| Crystal | Symmetry | Functional | E_f [eV atom⁻¹] | experiment |
|---|---|---|---|---|
| MnNiAs | No. 62 | PBE | -0.24 | - |
| Ag3BO3 | No. 155 | r²SCAN | -0.97 | - |
| VS2Br2 | P-1 | r²SCAN+rVV10 | -0.82 | - |
| Li3Pd4In4 | No. 156 | r²SCAN+rVV10 | -0.53 | - |
| FeO | No. 15 | r²SCAN+U | -1.42 | FeO (Fm-3m): formation enthalpy = -272 kJ/mol (powder, tabulated thermochemical value) |
| Cs2HgSnPo4 | No. 121 | r²SCAN+rVV10 | -0.58 | - |
| UAs | No. 166 | r²SCAN | -1.20 | UAs (Fm-3m): formation enthalpy = -234.3 kJ/mol (298.15 K, National Bureau of Standards selected thermochemical value) |
| KNiSnO4 | No. 12 | r²SCAN | -1.56 | - |